DFT results

Calculations on C15 LaPt$_{2}$ with PBEsol yield an E$_{f}$ of -1.08 eV atom⁻¹.
With vdW-DF3-opt2, we obtain for selenium(IV) oxide (#135) a computed direct band gap of 3.65 eV.
Measurements on RbF (Fm-3m) find a zone-centre TO phonon of 4.862 THz (NaCl structure, reststrahlen frequency). With PBE0, we obtain for B1 rubidium fluoride a TO phonon frequency at Γ of 140 cm^-1.
As measured, Fe3O4 (Fd-3m) has a formation enthalpy of -1118.4 kJ/mol (magnetite, α, 298 K). Calculations on magnetite (ferrosoferric oxide) with BLYP yield an E$_{f}$ of -1.39 eV atom⁻¹.
Calculations on chalcostibite copper antimony disulfide with LDA (remark: the highest polar mode's) yield a TO phonon frequency at Γ of 354 cm^-1.
Experimentally, ZnGa2O4 (Fd-3m) has a = 8.34 Å (H1_1 (spinel type), diffraction). Calculations on spinel ZnGa2O4 (Fd-3m) with PBE yield an a of 8.455 angstrom.
When ZrN (Fm-3m) is measured, the shear modulus is 160 GPa, the Young's modulus is 510 GPa (fcc), the Poisson's ratio is 0.25, the C11 is 471 GPa (295 K, neutron scattering) and the C12 is 88 GPa (rock salt). Calculations on rock-salt zirconium mononitride with HSE06 yield an isotropic shear modulus of 164 GPa, an isotropic Young's modulus of 411 GPa, a ν$_{iso}$ of 0.251, a c$_{11}$ of 577 GPa, a c$_{12}$ of 124 GPa and a c$_{13}$ of 124 GPa.
With PBE0, we obtain for Tl4Ta2S11 (P-1) an E$_{f}$ of -0.66 eV atom⁻¹.